Simulation summary

## layered lithium cobalt dioxide (space group R3̄m), +1.2% strain applied along the [11̄00] axis
SCAN+rVV10 results
volume: 7.9 Å³/atom
measured: unstrained LiCoO2 (R-3m): volume = 8.06 Å³/atom (diffraction)

## TaZrMo₂P₄ (space group Pmm2)
PBEsol results
volume: 15.3 Å³/atom

## GdSH (space group P6₃/mmc)
r2SCAN results
volume: 15.7 Å³/atom

## NiAu₅ (space group Cmmm)
HISS results
volume: 16.4 Å³/atom

## Zn₂MoO₅ (space group C2), at 6 GPa
PET-OMAD-S (machine-learned potential) results
volume: 11.5 Å³/atom

## In₃Ga₂P₃Bi₂ (space group R3m)
r2SCAN results
volume: 28.3 Å³/atom

## Y₂LiSb₄ (space group P4̄m2)
optPBE-vdW results
volume: 26.2 Å³/atom

## Ti₄AuAsC₂ (space group P6̄m2)
LDA results
volume: 12.9 Å³/atom

## KCuC2 (space group P4/mmm)
rev-vdW-DF2 results
volume: 22.2 Å³/atom
measured: KCuC2 (P42/mmc): volume = 22.92 Å³/atom (diffraction)

## SrCaIr₄Ge₄ (space group Cmmm)
r2SCAN+SOC results
volume: 18.4 Å³/atom

## La₂NiPdMn₂Ge₄ (space group C222)
HSE06 results
remark: doubtful
volume: 19.2 Å³/atom

## lithium orthoarsenate (space group I4̄2m)
r2SCAN results
volume: 10.4 Å³/atom

## TiNbCN (space group R3̄m)
r2SCAN results
volume: 10.4 Å³/atom

## SnSi₇ (space group I4̄2m)
GFN1-xTB (tight binding) results
volume: 22.9 Å³/atom

## HfMo4Se9Te (space group P3m1)
BEEF-vdW results
volume: 22.9 Å³/atom

## SnPb₅Te₆ (space group P3̄1m)
PBEsol results
volume: 33.5 Å³/atom

## TiSiC2 (space group P63mc), -4.5% biaxial strain in the (10-10) plane
r2SCAN results
volume: 11.0 Å³/atom

## nickelous oxide (space group R3̄m), -0.75% strain applied along the [112̄0] axis
SevenNet-l3i5 (machine-learned potential) results
volume: 9.4 Å³/atom
measured: unstrained NiO (Fm-3m): volume = 9.11 Å³/atom (diffraction)

## GaAlP2 (space group Pmc21)
GFN1-xTB (tight binding) results
volume: 21.9 Å³/atom

## Hf₃ScTi₄P₄ (space group I4mm)
MACE-MPA-0 (machine-learned potential) results
volume: 16.1 Å³/atom

## Ga₂Al₃PBi₄ (space group R3m)
HSE06 results
volume: 29.5 Å³/atom

## AlB2-type calcium disilicide
PBEsol+U results
volume: 19.8 Å³/atom
measured: CaSi2 (P-3m1): volume = 22.25 Å³/atom (diffraction)

## Hf₃MnP₄ (space group P3m1)
r2SCAN+rVV10 results
volume: 16.2 Å³/atom

## TaVWRu (space group P4mm), -1.5% uniaxial strain along [110]
PBEsol results
volume: 14.8 Å³/atom